First-principles data

DFT (r2SCAN) run on CsRbLi₂Zn₂O₄ [C222, #21], uniaxial [001] strain of -1% finished: unit cell dimension a = 5.000 angstrom, cell parameter along the b axis = 11.78 angstrom, c lattice constant = 4.940 angstrom, mass per unit volume = 4.876 g/cm³, mean NN distance = 2.227 angstrom, shortest Cs–neighbor distance in the first coordination shell = 3.188 angstrom
DFT (r2SCAN) run on WGe2 [I4/mmm], +1% uniaxial strain along [110] finished: unit cell dimension a = 3.338 angstrom, c lattice constant = 8.164 angstrom, mass per unit volume = 12.01 g/cm³, mean NN distance = 2.665 angstrom, shortest W–neighbor distance in the first coordination shell = 2.696 angstrom, longest center-to-vertex distance in the W coordination polyhedron = 2.757 angstrom [observed: unstrained WGe2 (I4/mmm): a = 3.32, c = 8.192 Å (powder, diffraction); unstrained WGe2 (MoSi2 type, I4/mmm): density 12.1 g/cm³ (X-ray density, Ge-rich limit of homogeneity range, X-ray powder diffraction)]
DFT (r2SCAN) run on SrI₂ [P-62m, #189] finished: unit cell dimension a = 8.908 angstrom, c lattice constant = 5.055 angstrom, mass per unit volume = 4.896 g/cm³, mean NN distance = 3.450 angstrom, mean interatomic distance between strontium and its 9 nearest neighbouring atoms = 3.552 angstrom [observed: SrI2 (Pbca): density 4.55 g/cm³]
DFT (r2SCAN) run on GaAl₃AsSb₃ [P3m1, #156], uniaxial [0001] strain of +1.2% finished: unit cell dimension a = 4.263 angstrom, c lattice constant = 14.25 angstrom, mass per unit volume = 4.376 g/cm³, mean NN distance = 2.599 angstrom, shortest Al–neighbor distance in the first coordination shell = 2.492 angstrom, longest center-to-vertex distance in the Al coordination polyhedron = 2.696 angstrom
DFT (r2SCAN) run on InGaAlN₃ [P3m1, #156], uniaxial [0001] strain of -1% finished: unit cell dimension a = 3.270 angstrom, c lattice constant = 8.001 angstrom, mass per unit volume = 5.681 g/cm³, mean NN distance = 1.934 angstrom, shortest In–neighbor distance in the first coordination shell = 2.081 angstrom, longest center-to-vertex distance in the In coordination polyhedron = 2.173 angstrom
DFT (r2SCAN) run on La₂NiAg [R3m, #160] finished: unit cell dimension a = 4.170 angstrom, c lattice constant = 22.19 angstrom, mass per unit volume = 6.624 g/cm³, mean NN distance = 2.946 angstrom
DFT (r2SCAN) run on GeSi3 [P-4m2], at 1 GPa finished: unit cell dimension a = 3.870 angstrom, c lattice constant = 5.466 angstrom, mass per unit volume = 3.183 g/cm³, mean NN distance = 2.361 angstrom, shortest Ge–neighbor distance in the first coordination shell = 2.385 angstrom, longest center-to-vertex distance in the Ge coordination polyhedron = 2.385 angstrom
DFT (r2SCAN) run on Sc₂CS [R3m, #160], (0001) in-plane biaxial strain of +1% finished: unit cell dimension a = 3.464 angstrom, c lattice constant = 18.16 angstrom, mass per unit volume = 3.537 g/cm³, mean NN distance = 2.426 angstrom, shortest Sc–neighbor distance in the first coordination shell = 2.334 angstrom, longest center-to-vertex distance in the Sc coordination polyhedron = 2.366 angstrom
hybrid DFT (HSE06) run on NaYSSe [R3m, #160] finished: unit cell dimension a = 4.046 angstrom, c lattice constant = 20.42 angstrom, mass per unit volume = 3.834 g/cm³, mean NN distance = 2.833 angstrom
DFT-PBEsol run on BaSrCuAs2 [Cmc21] finished: unit cell dimension a = 4.329 angstrom, cell parameter along the b axis = 16.53 angstrom, c lattice constant = 7.544 angstrom, mass per unit volume = 5.393 g/cm³, mean NN distance = 2.731 angstrom, shortest Ba–neighbor distance in the first coordination shell = 3.136 angstrom
DFT (r2SCAN) run on InGa2Al2N5 [R3m] finished: unit cell dimension a = 3.208 angstrom, c lattice constant = 39.69 angstrom, mass per unit volume = 5.327 g/cm³, mean NN distance = 1.930 angstrom
hybrid DFT (HSE06) run on RbAu₃Si [R3m, #160] finished: unit cell dimension a = 6.854 angstrom, c lattice constant = 8.742 angstrom, mass per unit volume = 9.867 g/cm³, mean NN distance = 2.647 angstrom, mean interatomic distance between silicon and its 6 nearest neighbouring atoms = 2.532 angstrom
hybrid DFT (HSE06) run on LiLa₂NbO₆ [P2₁/c, #14] finished: unit cell dimension a = 5.602 angstrom, cell parameter along the b axis = 5.797 angstrom, c lattice constant = 9.682 angstrom, mass per unit volume = 6.106 g/cm³, mean NN distance = 2.076 angstrom, conventional unit-cell parameter β = 125.0 ° [observed: a = 5.603, b = 5.763 Å (3.5 K, neutron powder diffraction, on the paper's own axes)]
DFT (r2SCAN) run on SrCaSb [I4/mmm, #139], under an applied pressure of 6 GPa finished: unit cell dimension a = 4.665 angstrom, c lattice constant = 16.71 angstrom, mass per unit volume = 4.557 g/cm³, mean NN distance = 3.217 angstrom, shortest Ca–neighbor distance in the first coordination shell = 3.207 angstrom, longest center-to-vertex distance in the Ca coordination polyhedron = 3.736 angstrom
DFT (r2SCAN) run on Fr₂CsK₃Br₆ [C2/m, #12] finished: unit cell dimension a = 8.514 angstrom, cell parameter along the b axis = 14.74 angstrom, c lattice constant = 8.702 angstrom, mass per unit volume = 3.781 g/cm³, mean NN distance = 3.425 angstrom, conventional unit-cell parameter β = 109.0 °
DFT (r2SCAN) run on InAl4N5 [Imm2], -1% biaxial strain in the (001) plane finished: unit cell dimension a = 3.130 angstrom, cell parameter along the b axis = 15.79 angstrom, c lattice constant = 4.529 angstrom, mass per unit volume = 4.345 g/cm³, mean NN distance = 1.903 angstrom, shortest Al–neighbor distance in the first coordination shell = 1.871 angstrom